{"formula": "Mg2CdZnO4 (magnesium cadmium zinc oxide)", "sg": "P3m1", "xc": "PBEsol", "hole mass (harmonic mean over directions) [m_e]": 1.036, "shear modulus (Hill average) [GPa]": 34.83, "Young's modulus (Hill average) [GPa]": 95.24, "elastic constant C11 [GPa]": 166.0, "elastic constant C12 [GPa]": 94.13}
{"formula": "CuBiS2", "sg": "R-3m", "xc": "LDA", "volume [Å³ per atom]": 18.8, "measured": "CuBiS2 (Pnma): volume 21.85 Å³/atom (diffraction)"}
{"formula": "Hf2NbVSi4 (hafnium niobium vanadium silicide)", "sg": "Pmmm", "xc": "LDA", "density of states within about 0.2 eV of the Fermi level [states/eV per atom]": 0.602}
{"formula": "CdHgS2", "sg": "P-4m2", "case": "on the lattice of CdHgSe2", "xc": "Stillinger-Weber (force field)", "bulk modulus [GPa]": 46}